When InCu2La2 (space group P4/mbm) is calculated with r2SCAN, the average volume per atom is 24 Å³/atom. In experiments on it, the volume is 24.39 Å³/atom (diffraction).
We ran r2SCAN on Pt3FeSb8 (space group P2/m) and found that its total magnetic moment per atom is 0.0 Bohr magnetons per atom.
When WTl6O12 (space group R-3) is calculated with r2SCAN+rVV10, the shear modulus is 43 GPa and the elastic modulus is 119 GPa.
When NbTaSe (space group P4/nmm) is calculated with r2SCAN+D4, the shear modulus is 49 GPa and the elastic modulus is 121 GPa.
We ran HSE06, as a correction to r2SCAN on the (110) surface of Ga2SiTe (space group I-42d) and found that its EA (HSE06) is 3.64 eV and its HSE06 ionization potential of the most stable surface is 5.09 eV.
We ran r2SCAN on AlGa3Pd9Mn3 (space group P4/mmm) and found that its K0 is 160 GPa.
When Sr3B2S6 (space group C2/c) is calculated with r2SCAN, the theoretical band gap Eg is 2.7 eV.
We ran r2SCAN on Co4FeTiSi2 (space group P4/mmm) and found that its K0 is 223 GPa.
When CoSbSe (space group P2_13) is calculated with r2SCAN+rVV10, the heat of formation is -0.3 eV per atom.
We ran PBEsol on Cr47C48P (space group P-62m) and found that its total magnetic moment per atom is 0.0 Bohr magnetons per atom.
We ran r2SCAN+rVV10 on PbCs2Br6 (space group Fm-3m) and found that its total magnetic moment per atom is 0.0 Bohr magnetons per atom.
We ran HSE06 with spin-orbit coupling where it matters, averaged at 300 K, over all directions on CuNd2CsS4 (space group Cmcm) (carriers: holes) (remark: without spin-orbit coupling) and found that its ⟨mh*⟩ (HSE06) is 2.05 m0.